At the BEEF-vdW level, InZn3Zr4 (space group P4/mmm, #123) (at the lattice parameters of Zr4Au3In) shows an electronic density of states near the Fermi level (within about 0.2 eV) of 0.925 states/eV per atom.

At the PET-OMat-S (machine-learned potential) level, BeAu2SnS4 (space group I-4) shows a volume of 21 A^3/atom.

At the HSE06 level, AsTaY (space group I4/mmm, #139) shows a volume of 20 A^3/atom.

At the GGA-PBEsol level, BrCd2ClF4Na2 (space group I4mm, #107) (remark: doubtful) shows a directionally averaged hole effective mass (harmonic mean) of 2.130 m_0.

At the SevenNet-l3i5 (machine-learned potential) level, In7P6Sb (space group R3m, #160) shows a volume of 28 A^3/atom.

According to r²SCAN, Cu2LuO2ScSe2 (space group P4mm, #99) has a formation energy of -2.1 eV atom⁻¹.

At the HSE06 level, AuPrSn (space group P63mc, #186) shows an electronic density of states near the Fermi level (within about 0.2 eV) of 0.103 states/eV per atom, a spin polarisation in the vicinity of the Fermi level of 70.26 % and a maximum local spin moment of 2.013 μB.

At the LDA level, rhombohedral GeTe (uniaxially strained by +0.5% along [1-100]) shows an E_strained − E_unstrained of 0.161 meV atom⁻¹ and a uniaxial stress σ (positive in tension) of 0.396 GPa.

According to rev-vdW-DF2, AsTeBr (space group P63mc) (on the lattice of AsSeBr) has a calculated VBM–CBM gap of 0.5 eV.

According to GGA-PBEsol, MoSnW (space group I4/mmm, #139) (-1% (001) biaxial strain) has a lowest ω_opt(Γ) (< 0 if imaginary) of 64.00 cm⁻¹.

According to r²SCAN, Cu3Ti (space group P63/mmc, #194) has a volume of 13 A^3/atom.

According to HSE06, Ag2HgS2SnTe2 (space group Fmm2, #42) (remark: doubtful) has a directionally averaged hole effective mass (harmonic mean) of 0.515 m_0.

At the vdW-DF2 level, HSb (space group Ama2, #40) (remark: doubtful: it relaxed to a cell whose proportions differ from the given one's by over 8%; without LO-TO splitting) shows a top zone-centre optical mode of 1774 cm⁻¹.

At the GGA-PBEsol level, BCIn2Ir2Ni4 (space group I4/mmm, #139) (remark: without LO-TO splitting) shows a top zone-centre optical mode of 860 cm⁻¹.

According to rSCAN, OTa (space group P4/nmm, #129) (uniaxially strained by +2.4% along [001]) has an electronic density of states near the Fermi level (within about 0.2 eV) of 0.643 states/eV per atom and an average Fermi velocity of 3.844 10⁵ m/s.

According to HSE12s, delafossite CoO2Pd (uniaxially strained by +1.5% along [0001]) has a calculated VBM–CBM gap of 0.0 eV. As measured, unstrained CoO2Pd (delafossite, R-3m) has a band gap of 0 eV (metallic, no gap).

At the HSE06+D3(BJ) level, S2Zr (space group R-3m, #166) (under biaxial strain of +2% in the (0001) plane, other dimensions fixed) shows a calculated VBM–CBM gap of 1.7 eV. In the lab, unstrained S2Zr (P-3m1) shows a band gap of 1.82 eV.

At the GGA-PBEsol level, CuAu-ordered CuInS2 (space group P-4m2) (-0.5% biaxial strain in the (001) plane) (remark: without LO-TO splitting) shows a top zone-centre optical mode of 306 cm⁻¹. In the lab, unstrained CuInS2 (I-42d) shows a highest zone-centre phonon of 328 cm⁻¹ (infrared spectroscopy).

According to RPA@r2SCAN, B2MgO4 (space group C2/c, #15) has a formation energy of -2.8 eV atom⁻¹.

At the PET-OMAD-S (machine-learned potential) level, YScIn (space group P4/nmm) (remark: without LO-TO splitting) shows a top zone-centre optical mode of 213 cm⁻¹.

At the PET-OMat-S (machine-learned potential) level, FePt5 (space group Cmmm, #65) (remark: without LO-TO splitting) shows a top zone-centre optical mode of 191 cm⁻¹.

At the HSE06 level, NiP2Ta (space group P63/mmc, #194) shows a lowest ω_opt(Γ) (< 0 if imaginary) of 95.90 cm⁻¹.

According to GGA-PBEsol, Hf4AuGa (space group I422) (remark: without LO-TO splitting) has a top zone-centre optical mode of 245 cm⁻¹.

At the r²SCAN level, CuSnY (space group P63mc, #186) shows a volume of 22 A^3/atom.